Computed values

## YPdF7 [P2_1/c]
HSE results
calculated band gap: 4.1 eV

## ScFeRhSi2 [I-4m2]
HSE results
calculated band gap: 0.0 eV

## Tl2Pb2Te3 [C2/m]
HSE results
calculated band gap: 0.9 eV

## Nb8Mo [I4/mmm]
r²SCAN results
calculated band gap: 0.0 eV

## CsK2IrO4 [I4/mmm]
r²SCAN results
calculated band gap: 0.4 eV

## La6Sb2Te3Se [C2/m]
HSE results
calculated band gap: 0.0 eV

## CsBSe2 [C2/c]
HSE results
calculated band gap: 3.3 eV

## Cu2MoO4(SeO3) [P2_1/c]
HSE results
calculated band gap: 3.5 eV

## CrPuO6 [C2]
r2SCAN+rVV10 results
calculated band gap: 1.4 eV

## Li2SeBr6 [P-31m]
HSE results
calculated band gap: 3.0 eV

## RhAsSe [Pca2_1]
r²SCAN results
calculated band gap: 1.0 eV

## Sr3In2Al [Pnma]
r²SCAN results
calculated band gap: 0.0 eV

## ordered Ba0.25Sr0.75Te [Pm-3m]
HSE results
calculated band gap: 2.4 eV

## BaCuSeF [P4/nmm]
HSE results
calculated band gap: 2.5 eV
lab value: band gap = 3.0 eV (P4/nmm, 298 K, bulk, undoped)

## Cs2Li2USe4 [C2/m]
HSE results
calculated band gap: 2.7 eV

## NiTe2 [P6_3mc]
HSE results
calculated band gap: 0.0 eV
lab value: NiTe2 (P-3m1): band gap = 0 eV (a metal, no gap)

## C16H11BrO [Pc]
HSE results
calculated band gap: 2.8 eV

## Zn2Si2SbAs3 [C2]
GW (G₀W₀@r2SCAN) results
calculated band gap: 1.5 eV

## Ba3CaPa2O9 [P-3m1]
HSE results
calculated band gap: 5.2 eV

## PdCuZnIn [F-43m]
r²SCAN results
calculated band gap: 0.0 eV

## YPtAl11 [C2/m]
r²SCAN results
calculated band gap: 0.0 eV

## Mg4SiTe6 [Cc]
HSE results
calculated band gap: 1.4 eV

## Y3Cu4Ge4 [Immm]
r²SCAN results
calculated band gap: 0.0 eV

## MnCr2TiSe6 [R3]
r²SCAN results
calculated band gap: 0.2 eV